## B1 O3 P1 Pb3 (#194)
SevenNet-0 (machine-learned potential) results
bulk modulus B0: 59 GPa

## moissanite-6H (silicon carbide), input structure: variant 2 in space group P63mc
rVV10 results
volume per atom: 10.6 Å³ per atom
experiment: volume 10.36 Å³/atom (6-layer polytype, diffraction)

## disilicon dinitride oxide (Si2N2O) (#36)
PBE results
volume per atom: 12.2 Å³ per atom
experiment: volume 11.81 Å³/atom (diffraction)

## In1 N2 Sc1 (#156), uniaxially strained by -1% along [1-100]
GW (G0W0@LDA) results
calculated Eg: 2.28 eV

## Ni1 P4 Si3 (#121), 2 GPa
PBEsol results
calculated Eg: 0.27 eV

## D019 Fe3Sn (#194), without spin polarization
MS2 results
density of electronic states g(E) within roughly 0.2 eV on either side of the Fermi level: 2.888 states/eV per atom

## Ga2BP3 (Imm2), +3% biaxial strain in the (001) plane
PBEsol results
minimum optical phonon frequency ω_min at the Γ point (imaginary modes negative): 106.9 cm-1

## TaGeSi (P2), at 8 GPa
MACE-MPA-0 (machine-learned potential) results
volume per atom: 14.8 Å³ per atom

## Cd1 S2 Zn1 (#186), -1% equibiaxial strain in (10-10)
PBEsol results
remark: without LO-TO splitting
ω_max(Γ): 343 cm-1

## Mn3 N1 Sn1 (#166), +0.8% equibiaxial strain in (0001)
r2SCAN results
density of electronic states g(E) within roughly 0.4 eV on either side of the Fermi level: 0.412 states/eV per atom
highest spin moment of any atom: 2.941 μB
experiment: unstrained Mn3 N1 Sn1 (Pm-3m): ordered moment 2.5 μB (powder, for Mn, 250 K, neutron diffraction)

## Ca1 F4 Sr1 (#227)
WC results
calculated Eg: 6.92 eV

## F4 Fe1 Mg1 (#65), uniaxially strained by -1.5% along [001]
PBE results
volume per atom: 12.1 Å³ per atom

## Hf1 Li8 O6 (#148), -1% equibiaxial strain in (0001)
PBE results
volume per atom: 8.9 Å³ per atom

## As2 Ca1 Mg2 (#164), +0.8% equibiaxial strain in (0001)
PBEsol results
(0001) out-of-plane strain: -0.494 %

## GaAlB2N4 (P3m1), at 2 GPa
r²SCAN+rVV10 results
density of electronic states g(E) within roughly 0.2 eV on either side of the Fermi level: 0.333 states/eV per atom

## Ni2CoPd (P-6m2)
vdW-DF results
density of electronic states g(E) within roughly 0.2 eV on either side of the Fermi level: 1.272 states/eV per atom
average band velocity magnitude at EF: 2.658 10⁵ m/s
degree of spin polarisation around EF: -72.25 %
highest spin moment of any atom: 1.738 μB

## K2NiF4-type potassium tetrafluoromanganate(II)
SevenNet-l3i5+D3(BJ) (machine-learned potential) results
volume per atom: 16.9 Å³ per atom

## Al1 As3 B2 (#63)
rev-vdW-DF2 results
heat of formation: 0.41 eV/atom

## diiron phosphide (Fe2P) (#225), lattice parameters set to Ir2P values
r2SCAN results
magnetic moment per atom: 2.01 μB per atom
experiment: Fe2P (P-62m): net moment 0.98 μB/atom (by magnetisation measurements, on a single crystal)

## C1 Ge6 Si5 (#156), 20 GPa
PBEsol results
calculated Eg: 0.00 eV

## Bi2 La1 Li3 (#164)
PBE+D3(BJ) results
volume per atom: 23.4 Å³ per atom
experiment: volume 24.06 Å³/atom (200 K, diffraction)

## Zr3Cu (Pm-3m), -0.5% uniaxial strain along [111]
PBEsol results
calculated Eg: 0.00 eV

## Ga3 S1 Se2, nanosheet
r²SCAN+D3(BJ) results
remark: doubtful
E_vac − E_VBM: 6.12 eV

## Ba1 Dy1 Mn2 O6 (#65)
PBE+U results
lattice parameter a: 7.758 Å
b lattice parameter: 7.963 Å
cell parameter along the c axis: 7.743 Å

## C1 Ge1 O1 Sr1 (#156)
PBE results
density of electronic states g(E) within roughly 0.2 eV on either side of the Fermi level: 0.994 states/eV per atom
average band velocity magnitude at EF: 1.977 10⁵ m/s

## hcp osmium
PBEsol results
density of electronic states g(E) within roughly 0.2 eV on either side of the Fermi level: 0.591 states/eV per atom
average band velocity magnitude at EF: 7.977 10⁵ m/s
melting temperature Tm: 3333 K
experiment: melting point 3318 K (hexagonal)

## Ag2 Mn3 Zn5 (#123)
rSCAN results
density of electronic states g(E) within roughly 0.2 eV on either side of the Fermi level: 0.430 states/eV per atom
degree of spin polarisation around EF: -28.98 %
highest spin moment of any atom: 3.364 μB

## Ba1 O6 Sr1 Ti1 Zr1 (#47)
PBEsol results
heat of formation: -3.30 eV/atom

## rock-salt RbBr (Fm-3m)
HSE06+D4 results
calculated Eg: 5.33 eV
experiment: band gap 7.4 eV (rocksalt)

## O6 Ru1 Sr2 Zr1 (#123), uniaxially strained by -1% along [001]
PBEsol results
volume per atom: 12.9 Å³ per atom

## Ruddlesden-Popper strontium orthotitanate
WC results
shear modulus (VRH average): 83.57 GPa
VRH Young's modulus: 209.1 GPa
elastic modulus C11: 271.2 GPa
elastic modulus C12: 67.32 GPa
elastic modulus C13: 83.02 GPa

## Ge1 O8 Si3 (#149)
WC results
remark: doubtful: it includes the strain energy of another functional's geometry
energy relative to the P3 ordering: 0.301 meV atom⁻¹